Rb2LiInF6 in Fm-3m; DFT-r2SCAN; volume: 14.7 Å³/atom
AlTaO4 in Cmmm; DFT (LDA); volume: 10.1 Å³/atom; vs measured: AlTaO4 (C2/m): volume = 11.73 Å³/atom (diffraction)